Computed values

Experimentally, Bi12SiO20 (I23) has a shear modulus of 33 GPa, a Young's modulus of 84 GPa, a Poisson's ratio of 0.28, a C11 of 129.8 GPa and a C12 of 30.2 GPa. When sillenite-type Bi12SiO20 is calculated with optB88-vdW, the shear modulus of a randomly oriented polycrystal is 32.8 GPa, the effective isotropic Young modulus Y is 83.5 GPa, the Poisson's ratio (polycrystalline average) is 0.275, the elastic stiffness coefficient c11 is 125 GPa, the elastic stiffness coefficient c12 is 30.1 GPa and the elastic stiffness coefficient c13 is 30.1 GPa. When AlO(OH) (Pmn21) is measured, the shear modulus is 145.2 GPa (single crystal, Brillouin scattering). We ran RPBE on AlO(OH) (Pmn21) and found that its shear modulus of a randomly oriented polycrystal is 112 GPa, its effective isotropic Young modulus Y is 258 GPa, its Poisson's ratio (polycrystalline average) is 0.149, its elastic stiffness coefficient c11 is 376 GPa, its elastic stiffness coefficient c12 is 60.2 GPa and its elastic stiffness coefficient c13 is 97.7 GPa.